{"compound": "orthorhombic AlAu₂In₃Li₄Mg₄Pt₂", "space_group": "Cmm2, #35", "system": "(021) surface plane", "method": "r²SCAN", "E_surf [J/m2]": 0.91}
{"compound": "rhombohedral PtP₂ (platinum diphosphide)", "space_group": "R3̄m, #166", "method": "r²SCAN+D4", "mean atomic volume [Å^3/atom]": 17.2, "experiment": "PtP2 (Pa-3): volume = 15.40 Å³/atom (diffraction)"}
{"compound": "tetragonal HoOCl (holmium oxychloride)", "space_group": "P4/nmm, #129", "method": "HSE", "remark": "4f levels left out", "theoretical band gap [eV]": 6.61}
{"compound": "hexagonal In₂NNb₂", "space_group": "P6₃/mmc, #194", "method": "r²SCAN", "mean atomic volume [Å^3/atom]": 17.5}